DFT results

Formula & Space group & Case & experiment & Functional & Remark & Result \\
\hline
Al$_2$GaInO$_6$ & P$\bar{3}$m1 & +1.6% biaxial strain in the (0001) plane & - & DFT-r2SCAN & - & calculated smallest direct gap 3.039 eV \\
Ce$_2$GeSi & Pmn2$_1$ & - & - & SevenNet-l3i5 (machine-learned potential) & - & formation energy -0.67 eV/atom \\
CeCu2GeSi & No. 107 & - & - & DFT (LDA) & - & magnetic moment 0.08 μB/atom \\
Se$_4$SnV & - & sheet, +1.6% biaxial strain in its plane & - & DFT-r2SCAN & - & work function 5.85 eV \\
CuLi$_3$O$_3$ & P4$_2$/mnm & - & - & DFT-PBE & - & volume 9.9 Å³/atom \\
LaRhSi$_3$ & I4mm & - & a = 4.269, c = 9.829 Å (BaNiSn3 type, powder x-ray diffraction) & DFT-PBEsol & - & density 6.149 g/cm³; mean distance to the nearest neighbour 2.520 Å; lattice constant a 4.240 Å; lattice constant c 9.796 Å; mean distance from the Si site to its first shell of neighbours 2.463 Å \\
orthorhombic InS & Pnnm & at 1 GPa & InS (β, orthorhombic, Pnnm) at ambient pressure: band gap 2.07 eV (indirect) & PBE0@PBE & - & calculated band gap 1.85 eV \\
FeSi-type CoSi & - & +1% biaxial strain in the (001) plane, other dimensions held & - & PET-OMAD-S (machine-learned potential) & - & energy relative to the unstrained cell 3.372 meV/atom; mean in-plane stress, positive in tension 4.993 GPa \\
Li2TaSbO6 & R3 & - & - & PET-OMat-S (machine-learned potential) & - & bulk modulus 141 GPa \\
AlAs$_2$Ga$_2$P & I$\bar{4}$m2 & -1.2% biaxial strain in the (100) plane & - & DFT-PBEsol & - & lattice constant c 16.56 Å; density 4.470 g/cm³; mean distance to the nearest neighbour 2.394 Å; shortest distance from As to its first shell of neighbours 2.423 Å; longest distance from As to its first shell of neighbours 2.436 Å; strain normal to the (100) plane 0.731 % \\
Br$_2$Mn & C2/m & - & Br2Mn (trigonal, P-3m1): ordered moment 5 μB (for Mn, 1.35 K) & HSEsol & - & largest spin moment on one atom 4.534 μB \\
body-centered cubic Na & - & - & C44 4.2 GPa (300 K), Poisson's ratio 0.34 (bcc, 298 K, annealed) & DFT-PBEsol & - & elastic constant C44 6.47 GPa; Poisson's ratio (Hill average) 0.342 \\
MgO$_4$Zn$_3$ & Pmm2 & +0.75% biaxial strain in the (001) plane & Mg0.25Zn0.75O (alloy, wurtzite, P63mc): band gap 3.8 eV (film, 300 K, optical absorption) & HSE06@PBE & - & calculated band gap 2.90 eV \\
SrCaHf2O6 & P4/mmm & - & - & DFT-PBE & doubtful & hole mass (harmonic mean over directions) 1.287 m_e \\
Hf5S6Se2Te2 & Cm & - & - & PBE+D3(BJ) & - & formation energy -1.43 eV/atom \\
Er$_3$Ga$_2$Ni$_6$ & Im$\bar{3}$m & - & - & DFT-PBE & - & lattice constant a 8.834 Å \\
cotunnite HfO$_2$ & - & - & - & DFT-PBE & - & longest distance from O to its first shell of neighbours 2.272 Å \\
pyrochlore Ca$_2$O$_7$Ta$_2$ & - & +1.5% biaxial strain in the (111) plane, other dimensions held & - & CHGNet 0.3.0 (machine-learned potential) & - & energy relative to the unstrained cell 6.118 meV/atom; mean in-plane stress, positive in tension 4.726 GPa \\
GeN$_8$Sn$_5$ & F$\bar{4}$3m & +1.5% uniaxial strain along [001] & - & HSE06@PBE & - & calculated band gap 1.34 eV \\
Fe5Co4Pd & P4/mmm & - & - & DFT (LDA) & - & density of states within about 0.2 eV of the Fermi level 0.810 states/eV per atom; spin polarisation near the Fermi level -64.72 %; largest spin moment on one atom 2.787 μB \\
Si$_5$W$_3$Zr & Cm & - & - & LDA (VWN) & - & density of states within about 0.2 eV of the Fermi level 0.401 states/eV per atom \\
tetragonal BiIO & P4/nmm & - & band gap 1.76 eV (indirect) & r²SCAN+D3(BJ) & - & calculated band gap 1.97 eV \\
BN & Fmm2 & -3% uniaxial strain along [010] & BN (hexagonal (layered), P63/mmc): smallest direct gap 6.42 eV (film, 300 K, photocurrent excitation spectroscopy) & PBE0 & - & calculated smallest direct gap 6.654 eV \\
MgO$_2$Zn & Cm & -3% biaxial strain in the (001) plane & Mg0.5Zn0.5O (alloy): band gap 4.5 eV (film) & DFT-PBEsol & - & calculated band gap 1.65 eV \\
PbZrO3 & Cmcm & - & PbZrO3 (Pbam): volume 14.27 Å³/atom (100 K, diffraction) & DFT-PBEsol & - & volume 14.0 Å³/atom \\
MoO$_9$W$_2$ & P$\bar{3}$m1 & +3% uniaxial strain along [0001], other dimensions held & - & HSE06@PBE & - & calculated band gap 1.89 eV \\
1T-HfS$_2$ & - & +2.25% shear strain between [1-100] and [0001] & unstrained HfS2 (1T octahedral layered, P-3m1): band gap 1.96 eV & GW (G0W0 from PBE) & - & calculated band gap 1.78 eV \\
MgPb2S2Se & Imm2 & +0.5% biaxial strain in the (100) plane & - & DFT-PBE & doubtful & hole mass (harmonic mean over directions) 0.345 m_e \\
NaLiTaNbO6 & R3 & - & - & DFT-PBE & - & calculated smallest direct gap 3.250 eV \\
B$_{13}$P$_2$ & R$\bar{3}$m & at 8 GPa & B13P2 (B4C type, rhombohedral, R-3m) at ambient pressure: a = 5.984, c = 11.85 Å (hexagonal axes); B13P2 (R-3m) at ambient pressure: density 2.75 g/cm³ (X-ray) & DFT-r2SCAN & - & lattice constant a 6.001 Å; lattice constant c 12.41 Å; density 2.606 g/cm³; mean distance to the nearest neighbour 1.741 Å; mean distance from the P site to its 4 nearest neighbours 1.842 Å \\
GeO$_8$Si$_2$Zr & R3m & - & - & MACE-MPA-0 (machine-learned potential) & - & lowest optical phonon at the zone centre (negative if imaginary) -134.9 cm⁻¹ \\
GePb$_2$Si$_5$ & Cm & - & - & DFT-r2SCAN & - & volume 24.7 Å³/atom \\